| formula | space group | system | method | remark | result | expt. |
|---|---|---|---|---|---|---|
| FeCoB2 | P21/m | under biaxial strain of +1.6% in the (001) plane, other dimensions fixed | DFT-PBE | - | N(E) within ~0.2 eV of E_F 0.653 states/eV per atom; spin polarization near E_F -68.62 %; maximum site-projected spin moment 1.153 μB; mean biaxial stress (tension positive) 10.16 GPa | - |
| Bi2VAsO8 | I-4 | +1.6% isotropic strain within the (110) plane | DFT-PBE | doubtful | electron effective mass m* 2.44 m_e | - |
| SnCl4 | P2/c | under biaxial strain of +2.4% in the (001) plane, other dimensions fixed | PBE+D3(BJ) | doubtful | harmonic mean of the directional hole effective masses 2.555 m_e | - |
| MgAl2H8 | - | free-standing 2D crystal | DFT-r2SCAN | - | electron affinity (EA) 2.78 eV | - |
| NaHP2O6 | R32 | - | MACE-MPA-0 (machine-learned potential) | - | wavenumber of the lowest-lying optical phonon at the Brillouin zone centre (negative if imaginary) -1101 cm^-1 | - |
| Mg2LiPd3In2 | P-4m2 | - | MACE-MPA-0 (machine-learned potential) | - | wavenumber of the lowest-lying optical phonon at the Brillouin zone centre (negative if imaginary) 61.03 cm^-1 | - |
| Ti2I3Br3 | Pm | - | PBE+D3(BJ) | - | formation energy from the elements -1.27 eV per atom | - |
| ZnAlC | F-43m | - | optB88-vdW | - | density of states at the Fermi energy 0.551 states/eV per atom; Fermi velocity averaged over the Fermi surface 6.962 10⁵ m/s | - |
| Pb3HgSe4 | R-3m | - | LAK | doubtful: it includes the strain energy of another functional's geometry | formation energy from the elements -0.47 eV per atom | - |
| Cs2LiLuCl6 | R-3m | uniaxial strain ε = -1.2% along [11-20] | HSE06@PBE | - | calculated lowest direct bandgap 6.804 eV | - |
| AlCl3 | C2/m | under biaxial strain of -2.25% in the (001) plane, other dimensions fixed | PBE+D3(BJ) | - | energy relative to the unstrained structure 7.515 meV per atom; mean biaxial stress (tension positive) -2.405 GPa | - |
| Hf2Ti3N5 | C2/m | +1% isotropic strain within the (001) plane | PET-MAD-S 1.6 (machine-learned potential) | - | energy relative to the unstrained structure 3.107 meV per atom; mean biaxial stress (tension positive) 4.721 GPa | - |
| V2CN | P-3m1 | - | DFT-PBEsol | - | calculated E_g 0.00 eV | - |
| InGaP2 | P3m1 | -1.5% isotropic strain within the (0001) plane | PBE0 | - | calculated lowest direct bandgap 2.431 eV | unstrained InGaP2 (alloy, F-43m): band gap 1.9 eV (295 K) |
| SbNbS4 | P-6m2 | - | rVV10 | - | C33 45.29 GPa; C44 3.12 GPa | - |
| VRu2IrO8 | Cmm2 | - | revTPSS | doubtful: it includes the strain energy of another functional's geometry | formation energy from the elements -1.20 eV per atom | - |
| AlSb | F-43m | +1.6% uniaxial strain along [110] | PET-MAD-S 1.6 (machine-learned potential) | - | volume 29.8 A^3/atom | unstrained AlSb (F-43m): volume 28.86 Å³/atom (diffraction) |
| MoCrC2 | P-3m1 | - | DFT-PBEsol | - | N(E) within ~0.2 eV of E_F 0.442 states/eV per atom; Fermi velocity averaged over the Fermi surface 3.041 10⁵ m/s | - |
| zinc blende InN | - | uniaxial strain ε = -1.5% along [110] | DFT-PBEsol | - | volume 15.4 A^3/atom | unstrained InN (P63mc): volume 15.39 Å³/atom (diffraction) |
| MgZn3O4 | I-42m | under biaxial strain of +3% in the (100) plane, other dimensions fixed | PET-OMat-S+D3(BJ) (machine-learned potential) | without LO-TO splitting | maximum zone-center phonon frequency (no LO-TO splitting) 490 cm^-1 | - |
| CdPbSSe | R3m | - | SevenNet-0 (machine-learned potential) | - | formation energy from the elements -0.52 eV per atom | - |
| V2CP MAX phase | - | - | DFT-r2SCAN | - | volume 11.0 A^3/atom | - |
| BaSrZr2O6 | P4/mmm | uniaxial strain ε = +0.8% along [001] | MACE-MPA-0+D3(BJ) (machine-learned potential) | - | volume 14.9 A^3/atom | - |
| L12 Ni3Ge | Pm-3m | - | DFT-PBEsol | without LO-TO splitting | maximum zone-center phonon frequency (no LO-TO splitting) 297 cm^-1 | - |